Calculations on hexagonal WRu₃ (P6₃/mmc) with r²SCAN yield an enthalpy of formation of -0.05 eV per atom.
Calculations on the (211) facet of cubic Zr₄Ir₂N (Fd-3m) with r²SCAN yield a surface formation energy of 2.14 J/m2.
Calculations on the (101) facet of tetragonal Sc₂TiIr₅B₂ (P4/mbm) with GGA-PBEsol yield a workfunction of 3.79 eV.
Calculations on monoclinic Re₃Ni₇ (C2/m) with r²SCAN yield a calculated E_gap of 0.00 eV.
Calculations on orthorhombic Lu₂SeS₂ (Immm) with r2SCAN+rVV10 yield a theoretical density of 6.44 g cm⁻³, a decomposition energy ΔE_d (compound minus competing phases) of 3 meV per atom and a cohesive energy per atom of 5.84 eV per atom.
With r²SCAN, we obtain for orthorhombic Sc₃UN₄ (Cmmm) a bulk modulus B_0 of 199 GPa.
With r²SCAN, we obtain for the (110) surface of CaNiGe2 (Cmcm) (slab: large) a H adsorption energy (r2SCAN) of -0.06 eV, a S adsorption energy (r2SCAN) of -1.752 eV and an E_ads(H) − E_ads(S) (r2SCAN) of 1.69 eV.
With GW (G₀W₀@HSE06), we obtain for orthorhombic PdSe₂ (start: HSE06) a calculated E_gap of 0.72 eV. Experiment gives it a band gap of 0.5 eV (layered pentagonal, optical transmission and reflection).
Calculations on the (100) surface of Yb3AlO (Pm-3m) with r²SCAN yield a surface formation energy of 0.98 J/m2.
Calculations on hexagonal Mn₃Al₉Si (P6₃/mmc) with r²SCAN yield a mean E_vac for a set of vacancies of 1.21 eV.
Calculations on orthorhombic ScTi₄N₅ (Immm) with RPBE yield a DFT (RPBE) adsorption energy for O* of -0.469 eV.
Calculations on rhombohedral Zr₃N (R-3c) with r2SCAN-L yield an enthalpy of formation of -0.98 eV per atom.
Calculations on the (110) facet of chalcopyrite LiGaTe₂ (I-42d) with the study of adsorption in HSE06+D4 (starting from r2SCAN's structures) yield a CO adsorption energy (HSE06+D4) of -0.39 eV.
Calculations on cubic LiPtGa₂ (Fm-3m) with r²SCAN yield a bulk modulus B_0 of 121 GPa.
With r²SCAN, we obtain for Y2Mo2C3 (C2/m) an enthalpy of formation of -0.45 eV per atom.
Calculations on tetragonal ScCuIn₂ (I4/mmm) with r²SCAN yield a degree of elongation of the equilibrium particle shape of 1, a flatness of the equilibrium crystal shape of 1.17, a fraction of the Wulff shape covered by the predominant {hkl} family of 23 %, an average surface energy of the equilibrium crystal shape of 1.08 J/m2, a 5 nm particle formation energy of -0.212 eV per atom and a degree of sphericity of the equilibrium crystal habit of 0.96.
With r²SCAN, we obtain for monoclinic Sr₃WO₆ (P2₁/c) a theoretical density of 6.11 g cm⁻³, a decomposition energy ΔE_d (compound minus competing phases) of 6 meV per atom and a cohesive energy per atom of 6.03 eV per atom.
Calculations on the (20-1) facet of monoclinic NaAu₂Sb₂ (C2/m) with r2SCAN+rVV10 yield a workfunction of 3.63 eV.
Calculations on monoclinic Hg₂CdTe₃ (Cc) with the study of doping limits (r2SCAN+rVV10, against HSE06's band edges) yield an n-type doping limit below the conduction band minimum of -0.42 eV, a p-type dopability limit above the valence band edge of -0.31 eV and a minimum of the electron and hole doping limits of -0.42 eV.
With r2SCAN+rVV10, we obtain for monoclinic K₂HfBr₆ (P2₁/c) a theoretical density of 4.24 g cm⁻³, a decomposition energy ΔE_d (compound minus competing phases) of -64 meV per atom and a cohesive energy per atom of 3.76 eV per atom.
Calculations on the (11-20) facet of rhombohedral Sb₃AsTe₆ (R3m) with r2SCAN+rVV10 yield a surface formation energy of 0.46 J/m2.
Calculations on monoclinic Ca₂ZnGa₃ (Cm) (species: N2) with r²SCAN yield a −ΔE_rxn for N₂ uptake of 2.51 eV per molecule and a first-step N₂ uptake by mass of 1.2 %.
Calculations on monoclinic LaNi₂In₂ (C2/m) with r2SCAN+rVV10 yield a calculated E_gap of 0.00 eV.
Calculations on the (111) facet of cubic DyTl₃ (Pm-3m) with r²SCAN (remark: on (111), with the saddle 0.07 eV below the gas) yield an E_a(H₂O(g) dissociative adsorption, r2SCAN) of 0.00 eV.